Computed values

Calculations on hexagonal InMo3Te3 [P6_3/m] with r2SCAN meta-GGA yield an average volume per atom of 26 Å3/atom. With MACE-MPA-0 (machine-learned potential), we obtain for tetragonal VBiPb2O6 [P4/mmm] (remark: not the ground state) an average volume per atom of 15 Å3/atom. Measurements on VBiPb2O6 (Pc) find a volume of 16.36 Å³/atom (diffraction). With r2SCAN meta-GGA, we obtain for cubic perovskite NiKF3 (ε_biax = -0.75% in the (001) plane) (remark: not the ground state) an average volume per atom of 13 Å3/atom. Calculations on hexagonal NbCuNa2O4 [P-6m2] (at 6 GPa) with DFT (PBE) yield an average volume per atom of 13 Å3/atom. Calculations on InB3N4 [P3m1] with r2SCAN meta-GGA yield an average volume per atom of 8 Å3/atom. Calculations on monoclinic WMoB8 [C2/m] (uniaxially strained by -1.2% along [001]) with DFT (PBEsol) yield an average volume per atom of 8 Å3/atom. With DFT-LDA, we obtain for fluorite-type CoSi2 [Fm-3m] (at 15 GPa) an average volume per atom of 11 Å3/atom. Experiment gives CoSi2 (Fm-3m) at ambient pressure a volume of 12.87 Å³/atom (diffraction). With PBE+D3(BJ), we obtain for cubic SnS2 [Fd-3m] an average volume per atom of 23 Å3/atom. Calculations on orthorhombic PdPtGe2 [Pmc2_1] (uniaxially strained by +3% along [001]) with DFT (PBEsol) yield an average volume per atom of 16 Å3/atom. With MACE-MPA-0 (machine-learned potential), we obtain for orthorhombic TiZrPb2O6 [Pmm2] (ε_biax = +0.75% in the (010) plane) (remark: doubtful: it relaxed to a cell whose proportions differ from the given one's by over 8%) an average volume per atom of 15 Å3/atom. With PET-MAD-S 1.6 (machine-learned potential), we obtain for Ga2InB3N6 [P3m1] an average volume per atom of 9 Å3/atom. Calculations on orthorhombic HfSn3F10 [Pmmm] with SevenNet-0 (machine-learned potential) yield an average volume per atom of 14 Å3/atom. With DFT (PBE), we obtain for cubic Mo4ZrHf [F-43m] an average volume per atom of 18 Å3/atom. Calculations on tetragonal TiZrBa2O6 [P4/mmm] (ε_biax = -0.75% in the (001) plane) with rigid-ion Morse (force field) yield an average volume per atom of 14 Å3/atom. With PET-OMat-S (machine-learned potential), we obtain for trigonal Mo2AlKO8 [P-3m1] (at 1.5 GPa) an average volume per atom of 16 Å3/atom. With r²SCAN+D3(BJ)-ATM, we obtain for trigonal GaAl5P6 [P31m] (ε_biax = +1.6% in the (0001) plane) an average volume per atom of 21 Å3/atom.